DFT results

| Formula | Space group | Case | experiment | Theory | Remark | Result |
|---|---|---|---|---|---|---|
| In3AuRh2Y3 | P-62m, no. 189 | - | - | PET-OMAD-S (machine-learned potential) | - | second-order elastic constant C44 47.52 GPa; Poisson's ratio νH in the Hill approximation 0.350; longitudinal wave velocity of the polycrystalline aggregate 3.947 km s⁻¹; vt (polycrystal) 1.895 km s⁻¹; Debye temperature from elastic wave velocities 229.5 K |
| V4MoSi3 | I4/mcm | - | - | SevenNet-l3i5 (machine-learned potential) | - | second-order elastic constant C44 49.35 GPa; Poisson's ratio νH in the Hill approximation 0.355; longitudinal wave velocity of the polycrystalline aggregate 6.954 km s⁻¹; vt (polycrystal) 3.295 km s⁻¹; Debye temperature from elastic wave velocities 463.9 K |
| HgSe | R3m | - | HgSe (F-43m): Poisson's ratio 0.361 (isotropic average of measured elastic constants); HgSe (zinc blende, F-43m): Debye temperature 152 K (from elastic constants) | DFT-r2SCAN | - | second-order elastic constant C44 11.35 GPa; Poisson's ratio νH in the Hill approximation 0.377; longitudinal wave velocity of the polycrystalline aggregate 2.946 km s⁻¹; vt (polycrystal) 1.310 km s⁻¹; Debye temperature from elastic wave velocities 142.1 K |
| Au2Ag7 | I4/mmm, no. 139 | - | - | EAM (force field) | - | second-order elastic constant C44 47.19 GPa; Poisson's ratio νH in the Hill approximation 0.367; longitudinal wave velocity of the polycrystalline aggregate 3.494 km s⁻¹; vt (polycrystal) 1.599 km s⁻¹; Debye temperature from elastic wave velocities 208.9 K |
| NiSr2O3F | P4/nmm, no. 129 | - | - | PET-OMat-S (machine-learned potential) | - | second-order elastic constant C44 41.62 GPa; Poisson's ratio νH in the Hill approximation 0.285; longitudinal wave velocity of the polycrystalline aggregate 5.452 km s⁻¹; vt (polycrystal) 2.988 km s⁻¹; Debye temperature from elastic wave velocities 411.8 K |
| VPO5 | P4/nmm, no. 129 | starting from the P4/nmm structure | - | PET-OMAD-S (machine-learned potential) | - | second-order elastic constant C44 13.79 GPa; Poisson's ratio νH in the Hill approximation 0.242; longitudinal wave velocity of the polycrystalline aggregate 5.371 km s⁻¹; vt (polycrystal) 3.134 km s⁻¹; Debye temperature from elastic wave velocities 452.8 K |
| MnCoTiSi2 | I-4m2 | - | - | DFT-PBEsol | - | second-order elastic constant C44 74.24 GPa; Poisson's ratio νH in the Hill approximation 0.336; longitudinal wave velocity of the polycrystalline aggregate 6.923 km s⁻¹; vt (polycrystal) 3.441 km s⁻¹; Debye temperature from elastic wave velocities 490.0 K |
| Cu2Mg2Ca3P4 | P-3m1, no. 164 | - | - | MACE-MPA-0+D3(BJ) (machine-learned potential) | - | second-order elastic constant C44 54.47 GPa; Poisson's ratio νH in the Hill approximation 0.225; longitudinal wave velocity of the polycrystalline aggregate 6.572 km s⁻¹; vt (polycrystal) 3.915 km s⁻¹; Debye temperature from elastic wave velocities 485.0 K |
| InCu3AuAg | P3m1, no. 156 | - | - | PET-OMat-S (machine-learned potential) | - | second-order elastic constant C44 20.66 GPa; Poisson's ratio νH in the Hill approximation 0.419; longitudinal wave velocity of the polycrystalline aggregate 3.541 km s⁻¹; vt (polycrystal) 1.322 km s⁻¹; Debye temperature from elastic wave velocities 179.5 K |
| Al4CuTi5 | P4/mmm, no. 123 | - | - | SevenNet-l3i5 (machine-learned potential) | - | second-order elastic constant C44 63.43 GPa; Poisson's ratio νH in the Hill approximation 0.341; longitudinal wave velocity of the polycrystalline aggregate 6.074 km s⁻¹; vt (polycrystal) 2.987 km s⁻¹; Debye temperature from elastic wave velocities 397.7 K |
| GaFe5 | P-3m1, no. 164 | - | - | PET-OMat-S (machine-learned potential) | - | second-order elastic constant C44 52.89 GPa; Poisson's ratio νH in the Hill approximation 0.314; longitudinal wave velocity of the polycrystalline aggregate 5.027 km s⁻¹; vt (polycrystal) 2.619 km s⁻¹; Debye temperature from elastic wave velocities 383.2 K |
| In2AgAu3 | P3m1, no. 156 | - | - | PET-OMat-S (machine-learned potential) | - | second-order elastic constant C44 37.67 GPa; Poisson's ratio νH in the Hill approximation 0.412 |
| Hf2Mn2CSi2 | I4/mmm, no. 139 | - | - | DFT-HSE06 | doubtful | second-order elastic constant C44 61.60 GPa; Poisson's ratio νH in the Hill approximation 0.189; longitudinal wave velocity of the polycrystalline aggregate 5.295 km s⁻¹; vt (polycrystal) 3.280 km s⁻¹; Debye temperature from elastic wave velocities 434.7 K |
| ordered Si0.5Sn0.5 | I-4, no. 82 | - | - | GFN1-xTB (tight binding) | - | second-order elastic constant C44 34.93 GPa; Poisson's ratio νH in the Hill approximation 0.331; estimated Vickers hardness (empirical correlation) 3.803 GPa; longitudinal wave velocity of the polycrystalline aggregate 4.681 km s⁻¹; vt (polycrystal) 2.352 km s⁻¹; Debye temperature from elastic wave velocities 262.5 K |
| Ga8AuAg3Ti4 | I4/mmm, no. 139 | - | - | MACE-MPA-0 (machine-learned potential) | - | second-order elastic constant C44 59.39 GPa; Poisson's ratio νH in the Hill approximation 0.295; longitudinal wave velocity of the polycrystalline aggregate 4.630 km s⁻¹; vt (polycrystal) 2.498 km s⁻¹; Debye temperature from elastic wave velocities 328.4 K |
| Co2PdNi4 | I4mm | - | - | MACE-MPA-0 (machine-learned potential) | - | second-order elastic constant C44 131.7 GPa; Poisson's ratio νH in the Hill approximation 0.293; longitudinal wave velocity of the polycrystalline aggregate 6.035 km s⁻¹; vt (polycrystal) 3.265 km s⁻¹; Debye temperature from elastic wave velocities 478.2 K |
| GaW3C2 | P63/mmc, no. 194 | - | - | PET-OMat-S (machine-learned potential) | - | second-order elastic constant C44 117.1 GPa; Poisson's ratio νH in the Hill approximation 0.310; longitudinal wave velocity of the polycrystalline aggregate 4.981 km s⁻¹; vt (polycrystal) 2.612 km s⁻¹; Debye temperature from elastic wave velocities 374.0 K |
| Al4Ga2P5As | P3m1, no. 156 | - | - | GFN1-xTB (tight binding) | - | second-order elastic constant C44 29.96 GPa; Poisson's ratio νH in the Hill approximation 0.260; estimated Vickers hardness (empirical correlation) 5.092 GPa; longitudinal wave velocity of the polycrystalline aggregate 5.860 km s⁻¹; vt (polycrystal) 3.339 km s⁻¹; Debye temperature from elastic wave velocities 395.3 K |
| ZnAg2SiTe4 | I-4, no. 82 | using the Na2ZnSiTe4 cell parameters | - | PET-OMat-S+D3(BJ) (machine-learned potential) | - | second-order elastic constant C44 14.56 GPa; Poisson's ratio νH in the Hill approximation 0.348; longitudinal wave velocity of the polycrystalline aggregate 2.396 km s⁻¹; vt (polycrystal) 1.155 km s⁻¹; Debye temperature from elastic wave velocities 123.2 K |
| NbTiN | P4/nmm | on the lattice of NbCrN | - | MACE-MPA-0 (machine-learned potential) | - | second-order elastic constant C44 116.2 GPa; Poisson's ratio νH in the Hill approximation 0.345; longitudinal wave velocity of the polycrystalline aggregate 8.760 km s⁻¹; vt (polycrystal) 4.262 km s⁻¹; Debye temperature from elastic wave velocities 634.8 K |
| In3AgAs2Te2 | P-4m2, no. 115 | - | - | DFT-PBEsol | - | second-order elastic constant C44 24.65 GPa; Poisson's ratio νH in the Hill approximation 0.335; longitudinal wave velocity of the polycrystalline aggregate 3.596 km s⁻¹; vt (polycrystal) 1.790 km s⁻¹; Debye temperature from elastic wave velocities 191.7 K |
| ScLuSb | I4/mmm, no. 139 | - | - | PET-OMat-S (machine-learned potential) | - | second-order elastic constant C44 35.09 GPa; Poisson's ratio νH in the Hill approximation 0.258; longitudinal wave velocity of the polycrystalline aggregate 4.018 km s⁻¹; vt (polycrystal) 2.296 km s⁻¹; Debye temperature from elastic wave velocities 260.4 K |
| ordered In0.5Ga0.5Sb | P3m1, no. 156 | - | - | PET-OMat-S (machine-learned potential) | - | second-order elastic constant C44 17.87 GPa; Poisson's ratio νH in the Hill approximation 0.271; estimated Vickers hardness (empirical correlation) 3.165 GPa; longitudinal wave velocity of the polycrystalline aggregate 3.541 km s⁻¹; vt (polycrystal) 1.984 km s⁻¹; Debye temperature from elastic wave velocities 204.2 K |
| Al3In5As5Sb3 | R3m, no. 160 | - | - | PET-OMAD-S (machine-learned potential) | - | second-order elastic constant C44 21.49 GPa; Poisson's ratio νH in the Hill approximation 0.303; estimated Vickers hardness (empirical correlation) 3.515 GPa; longitudinal wave velocity of the polycrystalline aggregate 4.015 km s⁻¹; vt (polycrystal) 2.136 km s⁻¹; Debye temperature from elastic wave velocities 233.0 K |
| CoPd2Zr | P4/mmm, no. 123 | - | - | MACE-MPA-0 (machine-learned potential) | - | second-order elastic constant C44 96.99 GPa; Poisson's ratio νH in the Hill approximation 0.296; longitudinal wave velocity of the polycrystalline aggregate 5.445 km s⁻¹; vt (polycrystal) 2.929 km s⁻¹; Debye temperature from elastic wave velocities 390.7 K |
| AgIn4AlSe8 | P-42m | - | - | MACE-MPA-0+D3(BJ) (machine-learned potential) | - | second-order elastic constant C44 20.29 GPa; Poisson's ratio νH in the Hill approximation 0.312; longitudinal wave velocity of the polycrystalline aggregate 3.200 km s⁻¹; vt (polycrystal) 1.674 km s⁻¹; Debye temperature from elastic wave velocities 184.5 K |
| AlCuAgTi | F-43m, no. 216 | - | - | DFT-PBEsol | - | second-order elastic constant C44 84.16 GPa; Poisson's ratio νH in the Hill approximation 0.366 |
| Zn4CuBa5 | P4/mmm, no. 123 | - | - | PET-MAD-S 1.6 (machine-learned potential) | - | second-order elastic constant C44 15.03 GPa; Poisson's ratio νH in the Hill approximation 0.248; longitudinal wave velocity of the polycrystalline aggregate 2.924 km s⁻¹; vt (polycrystal) 1.693 km s⁻¹; Debye temperature from elastic wave velocities 174.6 K |
| Zn2SnF6 | P-62m, no. 189 | - | - | SevenNet-0 (machine-learned potential) | - | second-order elastic constant C44 18.90 GPa; Poisson's ratio νH in the Hill approximation 0.364; longitudinal wave velocity of the polycrystalline aggregate 4.528 km s⁻¹; vt (polycrystal) 2.092 km s⁻¹; Debye temperature from elastic wave velocities 287.3 K |
| TlRhFeZr | F-43m, no. 216 | - | - | DFT-PBEsol | - | second-order elastic constant C44 91.23 GPa; Poisson's ratio νH in the Hill approximation 0.318; longitudinal wave velocity of the polycrystalline aggregate 4.892 km s⁻¹; vt (polycrystal) 2.527 km s⁻¹; Debye temperature from elastic wave velocities 333.9 K |
| CdLi2Si | Fm-3m, no. 225 | - | - | rVV10 | - | second-order elastic constant C44 42.06 GPa; Poisson's ratio νH in the Hill approximation 0.327 |
| VCu3S3Te | R3m, no. 160 | - | - | SevenNet-l3i5 (machine-learned potential) | - | second-order elastic constant C44 19.82 GPa; Poisson's ratio νH in the Hill approximation 0.311; longitudinal wave velocity of the polycrystalline aggregate 3.798 km s⁻¹; vt (polycrystal) 1.989 km s⁻¹; Debye temperature from elastic wave velocities 238.8 K |